First-principles data

## ZrSnO4 (Cmmm)
r2SCAN, of the electrons alone, at long wavelengths results
birefringence δ: 0.148
RI: 2.079

## VMo7F48 (Immm)
HSE06+D3 results
remark: the magnetic order is undecided
net magnetization: 0.02 μ_B/atom

## scandium rhodium germanide (ScRhGe) (No. 189)
r2SCAN results
incompressibility: 154 GPa

## iron cobalt silicide (Fe₃Co₄Si) (No. 166), elements: metals
r2SCAN results
ΔE for the lowest-energy site swap of two unlike atoms: 0.03 eV

## intermetallic BaAu₄Sn₁₂ (No. 204), (110) face
r2SCAN results
surface energy γ: 0.72 J/m²

## SrSn(PO₄)₂ (No. 15)
HSE06 results
V/N: 13.5 Å^3/atom
expt.: volume 13.23 Å³/atom (293 K, diffraction)

## YSbSe3 (R3m)
HSE06 results
theoretical minimum direct band gap: 1.29 eV
bandgap calculated with spin–orbit coupling (SOC): 1.06 eV

## Mg₂SiO₄ (No. 55)
derived from a search for surface states (r2SCAN) results
remark: may differ on a face or cut of like energy
fraction of the bulk semilocal band gap retained at the surface: 76 %

## Sr₁₆Nb₈PO₂₄N₇ (No. 10)
r2SCAN results
net magnetization: 0.00 μ_B/atom

## PrIr2Zn4 (P42/mnm), (100) surface
r2SCAN results
electron work function: 2.96 eV

## RbKTe2 (Pmc21)
r2SCAN+rVV10 results
net magnetization: 0.00 μ_B/atom

## intermetallic Zr₂Fe₃Ni₄ (No. 12)
r2SCAN results
ρ_calc: 8.12 g cm⁻³
formation energy ΔEcp relative to the most competing phases: 57 meV atom⁻¹
E_coh: 5.14 eV atom⁻¹
electronic DOS g(EF): 0.71 per eV per atom

## barium platinum titanium oxide (Ba₆PtTi₅O₁₈) (No. 156)
r2SCAN+rVV10 results
ρ_calc: 6.48 g cm⁻³
formation energy ΔEcp relative to the most competing phases: -3 meV atom⁻¹
E_coh: 6.39 eV atom⁻¹

## Cs₂TeO₄ (No. 62), (010) face
HSE06, as a correction to r2SCAN+rVV10 results
HSE06 ionisation potential (IP): 7.72 eV
electron affinity χ calculated with HSE06: 2.64 eV

## ordered Mg₀.₄Hg₀.₄Cd₀.₂Se (No. 119)
r2SCAN results
high-frequency dielectric constant ε∞ (r2SCAN): 6.86

## TiNb4In (Cmmm)
r2SCAN results
V/N: 18.2 Å^3/atom

## calcium magnesium oxide (Ca₂MgO₃) (No. 164), Na replacing Ca
r2SCAN, against HSE06's band edges results
acceptor charge transition level referenced to the VBM: 0.96 eV
min(ET − EV, EC − ET) for the deepest defect level: 0.96 eV

## ordered Mg₀.₂₅Hg₀.₂₅Zn₀.₅S (No. 121)
HSE06 with spin-orbit coupling where it matters, at 300 K results
hole density-of-states effective mass (HSE06): 1.33 m_0

## intermetallic Ir₄ZnGa₃ (No. 123)
r2SCAN results
net magnetization: 0.00 μ_B/atom

## NaCdGeAs₂ (No. 2)
r2SCAN results
V/N: 24.6 Å^3/atom

## Ag₈Hg₁₆In₇RhSe₃₂ (No. 1)
r2SCAN+rVV10 results
largest local moment: 0.88 Bohr magnetons
saturation magnetisation μ_0M_s: 0.00 T
magnitude of the spin polarisation of the Fermi-level density of states: 0.00 %
energy of the lowest non-ferromagnetic order relative to the ferromagnetic state: -6 meV per magnetic atom

## RuO4 (C2/c)
r2SCAN+rVV10 results
formation energy: -0.69 eV atom⁻¹
expt.: formation enthalpy -240 kJ/mol (monoclinic, 298 K)

## intermetallic Li₂Pt (No. 191), neutral Pt-site vacancy
r2SCAN results
ΔM_tot per vacancy: 0.00 Bohr magnetons

## Ta6Nb (R-3), (14-50) surface
r2SCAN+rVV10 results
electron work function: 4.91 eV